Computed values

r²SCAN gives KRbLaYTe₄ in P2/m a cell volume per atom of 38.7 A^3/atom.
GFN1-xTB (tight binding) predicts that ordered Sn₀.₂₅Si₀.₂₅Ge₀.₅ in Pm has a cell volume per atom of 25.6 A^3/atom.
PET-OMAD-S+D3(BJ) (machine-learned potential) predicts that AuSeBr in P-1 has a cell volume per atom of 24.8 A^3/atom. In experiments on AuSeBr (Pnma), the volume is 25.44 Å³/atom (diffraction).
SCAN gives Ti₃InN in Pmmm a cell volume per atom of 14.9 A^3/atom.
vdW-DF-cx predicts that Ti₃Ru₂Ga in P4/mmm has a cell volume per atom of 14.5 A^3/atom.
TM gives WMnAl in I4mm a cell volume per atom of 13.3 A^3/atom.
GGA-PBEsol gives ordered In₀.₇₅Al₀.₂₅Bi in P-43m a cell volume per atom of 36.4 A^3/atom.
r²SCAN+SOC gives Ta₂TiCo₉ in P-3m1 (biaxial ε∥ = -1.5%, (0001) plane) a cell volume per atom of 11.2 A^3/atom.